r2SCAN run on zircon (ZrSiO₄), +1% (110) biaxial strain finished: volume = 11.0 Å³/atom; vs expt.: unstrained ZrSiO4 (I41/amd): volume = 10.94 Å³/atom (diffraction)
PET-OMAD-S (machine-learned potential) run on InPS (P21/m) (remark: without LO-TO splitting) finished: highest phonon wavenumber at q = 0 (without LO–TO splitting) = 364 cm-1
r2SCAN run on C₂HfN₂Nb₃ (P3m1) finished: volume = 11.7 Å³/atom
SevenNet-l3i5 (machine-learned potential) run on AgS₄Sr₂Y (P2/m) finished: volume = 24.6 Å³/atom